Calculated properties

HSE run on wurtzite indium antimonide, under biaxial strain of -1.5% in the (0001) plane finished: theoretical lowest direct band-gap energy E_dir = 0.398 eV, E_strain = 5.058 meV/atom, average in-plane normal stress (+ tensile, − compressive) = -1.575 GPa [experimental value: unstrained InSb (zincblende, F-43m): band gap = 0.18 eV (298 K)]
rVV10 run on chlorogermane (Cmc2_1), under 4 GPa pressure finished: theoretical lowest direct band-gap energy E_dir = 4.250 eV
DD-r2SCANH run on NaGeCl3 (R3c), under biaxial strain of +1.5% in the (0001) plane finished: theoretical lowest direct band-gap energy E_dir = 6.708 eV
GW (G0W0@HSE06) run on ScAuGe (F-43m), uniaxial [111] strain of -0.8% finished: theoretical lowest direct band-gap energy E_dir = 1.183 eV
r²SCAN run on beta-molybdenum disilicide, under biaxial strain of +1.2% in the (10-10) plane finished: theoretical lowest direct band-gap energy E_dir = 0.694 eV
MS2 run on silane (C2/c), under 8 GPa pressure finished: theoretical lowest direct band-gap energy E_dir = 5.483 eV
PBEsol0 run on orthorhombic tin selenide (Pnma), uniaxial [100] strain of -1.6% finished: theoretical lowest direct band-gap energy E_dir = 1.878 eV [experimental value: unstrained SnSe (orthorhombic, Pnma): smallest direct gap = 1.2 eV (300 K)]
DD-r2SCANH run on CN (Pnnm), under biaxial strain of +1% in the (010) plane finished: theoretical lowest direct band-gap energy E_dir = 6.219 eV
HSE run on cubic double perovskite strontium aluminum tantalate, under 4 GPa pressure finished: theoretical lowest direct band-gap energy E_dir = 5.240 eV
TASK run on Zn2GeSiP4 (I-4), on the lattice of Zn2GeSiAs4 finished: theoretical lowest direct band-gap energy E_dir = 2.017 eV
B3LYP+SOC run on NiHgF6 (R-3) finished: theoretical lowest direct band-gap energy E_dir = 3.501 eV
LDA run on Sr2CaO3 (P-3m1) finished: theoretical lowest direct band-gap energy E_dir = 3.426 eV
GW (G0W0@HSE06) run on RbRhSe2 (R-3m) finished: theoretical lowest direct band-gap energy E_dir = 2.223 eV
vdW-DF3-opt2 run on YAsV2O8 (I-4m2) finished: theoretical lowest direct band-gap energy E_dir = 2.848 eV
GGA-PBEsol run on ScAgSe2 (P3m1) finished: theoretical lowest direct band-gap energy E_dir = 1.375 eV
evGW@r2SCAN run on lanthanum niobate (P4/nbm) finished: theoretical lowest direct band-gap energy E_dir = 6.403 eV [experimental value: LaNbO4 (C2/c): optical gap = 4.35 eV (from a fit that allows for excitons, at an unstated temperature, by diffuse reflectance, on a powder)]
HSE run on KAlTe2 (I4/mcm) finished: theoretical lowest direct band-gap energy E_dir = 2.563 eV
PBE0-1/3 run on Mg2PtO4 (Cmmm) finished: theoretical lowest direct band-gap energy E_dir = 5.437 eV
DSH run on K3TaSeTe3 (R3m) finished: theoretical lowest direct band-gap energy E_dir = 2.710 eV
HSE run on Cd4Zn2STe5 (P3m1) finished: theoretical lowest direct band-gap energy E_dir = 1.039 eV
GGA-PBEsol run on Ga2AlSb3 (I-4m2), uniaxial [100] strain of +2.4% finished: theoretical lowest direct band-gap energy E_dir = 0.221 eV
rSCAN run on Mg3CdO4 (Pmm2), at the lattice parameters of Mg3ZnO4 finished: theoretical lowest direct band-gap energy E_dir = 3.034 eV
HSE run on ZrRuAl2 (F-43m) finished: theoretical lowest direct band-gap energy E_dir = 0.638 eV
HISS run on Tl2ZrF6 (P-3m1), under biaxial strain of +2% in the (0001) plane finished: theoretical lowest direct band-gap energy E_dir = 6.736 eV
LAK run on CsGaCdBr6 (P312), on the lattice of CsScCdBr6 finished: theoretical lowest direct band-gap energy E_dir = 3.175 eV
rSCAN run on RbLiSe (P4/nmm), at the lattice parameters of KLiSe finished: theoretical lowest direct band-gap energy E_dir = 3.367 eV
LDA run on CuAu-ordered GaAlN2 finished: theoretical lowest direct band-gap energy E_dir = 2.883 eV
GW (G0W0@PBEsol) run on δ-GaSe (P63mc), -1% uniaxial strain along [11-20] finished: theoretical lowest direct band-gap energy E_dir = 1.987 eV [experimental value: GaSe (P63mc): band gap = 3.0 eV (film, 2 layers, 77 K, scanning tunnelling spectroscopy)]
rVV10 run on In3Al2P5 (I-4m2), under biaxial strain of +2% in the (001) plane finished: theoretical lowest direct band-gap energy E_dir = 0.949 eV [experimental value: In3Al2P5 (alloy, P63mc): band gap = 2.23 eV (nanostructure, 300 K, photoluminescence)]
r²SCAN run on Ag2InGaSe4 (I-4), at the lattice parameters of Ag2InGaS4 finished: theoretical lowest direct band-gap energy E_dir = 0.926 eV [experimental value: unstrained AgGa0.5In0.5Se2 (alloy, I-42d): band gap = 1.4 eV (optical transmission edge)]
GW (G0W0@r2SCAN) run on Hf2PtNiGe2 (R3m) finished: theoretical lowest direct band-gap energy E_dir = 1.685 eV
B3PW91 run on MgHg2S3 (Cc), uniaxial [010] strain of +2.4% finished: theoretical lowest direct band-gap energy E_dir = 1.841 eV